First-principles data

- tetragonal AlBP2 [P-4m2]: DFT-PBEsol orientation-averaged phonon thermal conductivity at 300 K 89.21 W/(m K), in-plane (⊥ c) lattice thermal conductivity at 300 K 96.96 W/(m K), c-axis lattice thermal conductivity at 300 K 73.71 W/(m K), average κL at 300 K (isotopically pure) 90.47 W/(m K)
- zinc-blende gallium arsenide [F-43m]: DFT-PBEsol orientation-averaged phonon thermal conductivity at 300 K 37.72 W/(m K), average κL at 300 K (isotopically pure) 38.52 W/(m K); vs expt.: thermal conductivity = 0.46 W/(cm K) (300 K)
- rock-salt barium selenide, at 4 GPa: PET-OMAD-S (machine-learned potential) orientation-averaged phonon thermal conductivity at 300 K 10.89 W/(m K), average κL at 300 K (isotopically pure) 11.10 W/(m K)
- orthorhombic FeSeS [P21212], 2 + 2 superlattice: PET-OMat-S (machine-learned potential) orientation-averaged phonon thermal conductivity at 300 K 15.82 W/(m K), average κL at 300 K (isotopically pure) 16.91 W/(m K)
- cubic In3BP4 [P-43m]: PET-OMAD-S (machine-learned potential) (remark: doubtful) orientation-averaged phonon thermal conductivity at 300 K 23.00 W/(m K), average κL at 300 K (isotopically pure) 23.12 W/(m K)
- trigonal ordered Sc0.5Al0.5N [P3m1]: PET-OMAD-S (machine-learned potential) orientation-averaged phonon thermal conductivity at 300 K 72.73 W/(m K), in-plane (⊥ c) lattice thermal conductivity at 300 K 76.98 W/(m K), c-axis lattice thermal conductivity at 300 K 64.23 W/(m K), average κL at 300 K (isotopically pure) 72.77 W/(m K)
- rock-salt SrTe [Fm-3m]: PET-OMat-S (machine-learned potential) orientation-averaged phonon thermal conductivity at 300 K 7.892 W/(m K), average κL at 300 K (isotopically pure) 8.135 W/(m K)
- rosiaite-type lead metaantimonate, at 6 GPa: PET-OMat-S (machine-learned potential) orientation-averaged phonon thermal conductivity at 300 K 7.144 W/(m K), in-plane (⊥ c) lattice thermal conductivity at 300 K 8.401 W/(m K), c-axis lattice thermal conductivity at 300 K 4.629 W/(m K), average κL at 300 K (isotopically pure) 7.173 W/(m K)
- wurtzite ZnS [P63mc], +1.6% biaxial strain in the (0001) plane: PET-OMat-S (machine-learned potential) orientation-averaged phonon thermal conductivity at 300 K 24.90 W/(m K), in-plane (⊥ c) lattice thermal conductivity at 300 K 24.40 W/(m K), c-axis lattice thermal conductivity at 300 K 25.89 W/(m K), average κL at 300 K (isotopically pure) 26.39 W/(m K); vs expt.: unstrained ZnS (F-43m): thermal conductivity = 27 W/(m K) (m-ZnS grade); unstrained ZnS (cubic, F-43m): thermal conductivity = 0.27 W/(cm K) (300 K); unstrained ZnS (wurtzite, P63mc): thermal conductivity = 27 W/(m K) (in the basal plane)
- perovskite potassium magnesium fluoride, at 3 GPa: PET-OMat-S (machine-learned potential) orientation-averaged phonon thermal conductivity at 300 K 7.165 W/(m K), average κL at 300 K (isotopically pure) 7.224 W/(m K); vs expt.: KMgF3 (Pm-3m) at ambient pressure: thermal conductivity = 10 W/(m K) (295 K)
- delafossite CuRhO2: DFT-PBEsol (remark: doubtful) orientation-averaged phonon thermal conductivity at 300 K 62.70 W/(m K), in-plane (⊥ c) lattice thermal conductivity at 300 K 64.46 W/(m K), c-axis lattice thermal conductivity at 300 K 59.18 W/(m K), average κL at 300 K (isotopically pure) 64.14 W/(m K)
- RbLuS2 [R-3m]: PET-OMAD-S (machine-learned potential) orientation-averaged phonon thermal conductivity at 300 K 2.914 W/(m K), in-plane (⊥ c) lattice thermal conductivity at 300 K 3.140 W/(m K), c-axis lattice thermal conductivity at 300 K 2.461 W/(m K), average κL at 300 K (isotopically pure) 2.927 W/(m K)
- T2-MgAl2C2: PET-OMat-S (machine-learned potential) orientation-averaged phonon thermal conductivity at 300 K 17.81 W/(m K), in-plane (⊥ c) lattice thermal conductivity at 300 K 19.48 W/(m K), c-axis lattice thermal conductivity at 300 K 14.48 W/(m K), average κL at 300 K (isotopically pure) 18.34 W/(m K)
- zinc-blende AlAs [F-43m]: PET-OMat-S (machine-learned potential) orientation-averaged phonon thermal conductivity at 300 K 71.81 W/(m K), average κL at 300 K (isotopically pure) 71.81 W/(m K); vs expt.: thermal conductivity = 91 W/(m K) (300 K, handbook value)
- SrMg2Sb2 [P-3m1]: PET-OMat-S (machine-learned potential) orientation-averaged phonon thermal conductivity at 300 K 5.257 W/(m K), in-plane (⊥ c) lattice thermal conductivity at 300 K 5.395 W/(m K), c-axis lattice thermal conductivity at 300 K 4.982 W/(m K), average κL at 300 K (isotopically pure) 5.321 W/(m K)
- cubic boron nitride: PET-OMat-S (machine-learned potential) orientation-averaged phonon thermal conductivity at 300 K 758.7 W/(m K), average κL at 300 K (isotopically pure) 1579 W/(m K); vs expt.: thermal conductivity = 7.4 W/(cm K), or 740 W/(m K) (zincblende)
- wurtzite aluminum nitride, +3% uniaxial strain along [11-20]: PET-OMAD-S (machine-learned potential) orientation-averaged phonon thermal conductivity at 300 K 265.0 W/(m K), in-plane (⊥ c) lattice thermal conductivity at 300 K 271.5 W/(m K), c-axis lattice thermal conductivity at 300 K 252.0 W/(m K), average κL at 300 K (isotopically pure) 265.3 W/(m K); vs expt.: unstrained AlN (P63mc): thermal conductivity = 250 W/(m K) (ceramic); unstrained AlN (wurtzite, P63mc): thermal conductivity = 2.85 W/(cm K) (300 K, highest measured value), thermal conductivity = 260 W/(m K)
- rock-salt NaF [Fm-3m]: PET-MAD-S 1.6+D3(BJ) (machine-learned potential) orientation-averaged phonon thermal conductivity at 300 K 24.22 W/(m K), average κL at 300 K (isotopically pure) 24.22 W/(m K); vs expt.: thermal conductivity = 10.5 W/(m K) (polycrystal, 273 K, pressed at 8000 atm)
- magnesite (magnesium carbonate), +1% biaxial strain in the (0001) plane: PET-MAD-S 1.6+D3(BJ) (machine-learned potential) orientation-averaged phonon thermal conductivity at 300 K 16.60 W/(m K), in-plane (⊥ c) lattice thermal conductivity at 300 K 16.52 W/(m K), c-axis lattice thermal conductivity at 300 K 16.77 W/(m K), average κL at 300 K (isotopically pure) 17.06 W/(m K); vs expt.: unstrained MgCO3 (magnesite, R-3c): thermal conductivity = 5.84 W/(m K) (293 K)
- 3R-silver indium oxide: PET-OMAD-S (machine-learned potential) orientation-averaged phonon thermal conductivity at 300 K 12.43 W/(m K), in-plane (⊥ c) lattice thermal conductivity at 300 K 10.94 W/(m K), c-axis lattice thermal conductivity at 300 K 15.40 W/(m K), average κL at 300 K (isotopically pure) 12.48 W/(m K)
- trigonal lanthanum oxyselenide (La2O2Se) [P-3m1], +1.5% uniaxial strain along [0001]: PET-MAD-S 1.6 (machine-learned potential) orientation-averaged phonon thermal conductivity at 300 K 8.281 W/(m K), in-plane (⊥ c) lattice thermal conductivity at 300 K 8.850 W/(m K), c-axis lattice thermal conductivity at 300 K 7.144 W/(m K), average κL at 300 K (isotopically pure) 8.459 W/(m K)
- rhombohedral GaBAs2 [R3m], -1.5% uniaxial strain along [0001]: DFT-PBEsol (remark: doubtful) orientation-averaged phonon thermal conductivity at 300 K 42.04 W/(m K), in-plane (⊥ c) lattice thermal conductivity at 300 K 44.44 W/(m K), c-axis lattice thermal conductivity at 300 K 37.25 W/(m K), average κL at 300 K (isotopically pure) 43.21 W/(m K)
- B3 zinc oxide, +0.75% biaxial strain in the (001) plane: PET-OMat-S (machine-learned potential) orientation-averaged phonon thermal conductivity at 300 K 52.31 W/(m K), in-plane (⊥ c) lattice thermal conductivity at 300 K 51.24 W/(m K), c-axis lattice thermal conductivity at 300 K 54.46 W/(m K), average κL at 300 K (isotopically pure) 57.33 W/(m K); vs expt.: unstrained ZnO (P63mc): thermal conductivity = 54 W/(m K) (single crystal, along c, 300 K); unstrained ZnO (wurtzite, P63mc): thermal conductivity = 60 W/(m K) (300 K), thermal conductivity = 60 W/(m K) (in the basal plane)
- CuAu-type In0.5Ga0.5P: PET-OMAD-S (machine-learned potential) orientation-averaged phonon thermal conductivity at 300 K 47.18 W/(m K), in-plane (⊥ c) lattice thermal conductivity at 300 K 49.94 W/(m K), c-axis lattice thermal conductivity at 300 K 41.66 W/(m K), average κL at 300 K (isotopically pure) 48.63 W/(m K)